{"formula": "HfCrCN", "sg": "Cm", "case": "neutral Cr vacancy (V(Cr)), pure-element reservoirs, 32-atom supercell", "xc": "PBEsol", "formation energy [eV]": 3.4}
{"formula": "CoPt3", "sg": "I4/mmm", "lab value": "Co0.25Pt0.75 (Pm-3m): saturation moment per atom 0.7 μB", "xc": "HSE06", "net magnetic moment μ [Bohr magnetons per atom]": 0.9}
{"formula": "CuPd5Mg4(101) surface", "sg": "P4/mmm", "case": "12.3-Å-thick slab", "xc": "r²SCAN", "density of states within about 0.2 eV of the Fermi energy [states/eV per atom]": 0.303}
{"formula": "Pt6AuIn", "sg": "P4/mmm", "case": "Ag substituting for Pt (next to 4 Au and 8 Pt), 1 in 24", "xc": "PBEsol", "substitution energy [eV]": 0.2}
{"formula": "RhAsP(001) surface", "sg": "P2_1/c", "case": "5.5-Å-thick slab", "xc": "TASK", "WF [eV]": 4.8}
{"formula": "IrTiSc(010) surface", "sg": "Pnma", "case": "8.6-Å-thick slab", "xc": "HSE06", "computed bandgap [eV]": 0.0}
{"formula": "GaIn3Mg4(110) surface", "sg": "P4/mmm", "case": "6.8-Å-thick slab", "xc": "PBEsol", "surface energy per unit area [J m-2]": 0.7}
{"formula": "CoAg2Cu2", "sg": "Fmmm", "xc": "WC", "density of states within about 0.4 eV of the Fermi energy [states/eV per atom]": 0.692, "near-EF spin polarization [%]": -57.85, "largest on-site spin moment [Bohr magnetons]": 1.490}
{"formula": "Sn3AlIr4La2", "sg": "P-4m2", "case": "neutral Sn vacancy (V(Sn)) (5-fold site), pure-element reservoirs, 30-atom supercell", "xc": "r²SCAN", "formation energy [eV]": 3.0}
{"formula": "Al8Rh2Ir", "sg": "P1", "case": "neutral N interstitial (N(i)), pure-element reservoirs, 33-atom supercell", "xc": "LDA", "remark": "doubtful: it includes the strain energy of another functional's geometry", "formation energy [eV]": -1.2}
{"formula": "Rb2TlBr3", "sg": "Immm", "case": "(001) surface, 14.3 Å film", "xc": "r²SCAN", "computed Eg (direct) [eV]": 4.116}
{"formula": "BiAgLa2", "sg": "P4/mmm", "case": "neutral Ag antisite on the Bi site (Ag(Bi)), supercell size: 32 atoms", "xc": "MS0", "density of states within about 0.4 eV of the Fermi energy [states/eV per atom]": 0.887}
{"formula": "InFe7N2", "sg": "Fm-3m", "xc": "PBEsol+SOC", "density of states within about 0.4 eV of the Fermi energy [states/eV per atom]": 1.092, "largest on-site spin moment [Bohr magnetons]": 2.985, "largest orbital moment magnitude on any atom [Bohr magnetons]": 0.107}
{"formula": "PtNi2F8(001) surface", "sg": "C2/m", "case": "8.3-Å-thick slab", "xc": "GAM", "remark": "not the ground state", "electron affinity χ [eV]": 6.5}
{"formula": "ScRbCs2F6", "case": "film, in (110) orientation,, ca. 13 Å thick, in the ordered crystal's own setting, outermost F sites occupied by Br", "xc": "r²SCAN", "electron affinity χ [eV]": 2.2}
{"formula": "Al2Co3Ir2Ti", "sg": "P-4m2", "case": "neutral Co vacancy (V(Co)) (14-fold site), pure-element reservoirs, 32-atom supercell", "xc": "PBEsol", "formation energy [eV]": 0.9}
{"formula": "SnV2Ti", "sg": "P4_2/mmc", "case": "Nb-for-Ti substitution (Nb(Ti)), 25% Nb substitution", "xc": "r²SCAN", "remark": "doubtful: the cells may differ in a second way, such as a distortion that only some of them made, so their differences needn't come from the stated change", "density of states within about 0.4 eV of the Fermi energy [states/eV per atom]": 1.251}
{"formula": "Na3Ba3SbBi2", "sg": "P-62m", "xc": "PBEsol", "elastic tensor component C33 [GPa]": 55.39, "elastic tensor component C44 [GPa]": 23.07, "Poisson's ratio from the Hill-averaged bulk and shear moduli": 0.222, "longitudinal wave speed cL in a polycrystal [km/s]": 3.111, "speed of sound (shear waves, polycrystal) [km/s]": 1.860, "Debye characteristic temperature from elastic data [K]": 186.5}
{"formula": "Zn4Pd2Y", "sg": "P4_2/mnm", "case": "neutral Pd vacancy (V(Pd)), pure-element reservoirs, 28-atom supercell", "xc": "PET-OMat-S (machine-learned potential)", "formation energy [eV]": 1.6}
{"formula": "CoSrNa2O4(100) surface", "sg": "I-4", "case": "14.2-Å-thick slab", "xc": "HISS", "ionisation energy [eV]": 7.1}
{"formula": "BiAg3Au4", "sg": "Pmma", "case": "Li-for-Au substitution (Li(Au)) (site 1 of 2), site fraction 1/16", "xc": "PBEsol", "density of states within about 0.4 eV of the Fermi energy [states/eV per atom]": 0.278}
{"formula": "AlPtIr2Mo12", "sg": "Pmm2", "xc": "HSE03", "density of states within about 0.4 eV of the Fermi energy [states/eV per atom]": 0.756}
{"formula": "Ga3Co4Ge(110) surface", "sg": "P4/mmm", "case": "10.0-Å-thick slab", "xc": "r²SCAN", "remark": "doubtful", "WF [eV]": 4.6}
{"formula": "Mo5W4(110) surface", "sg": "I4/mmm", "case": "20.0-Å-thick slab", "xc": "r²SCAN+SOC", "remark": "doubtful", "density of states within about 0.2 eV of the Fermi energy [states/eV per atom]": 0.555}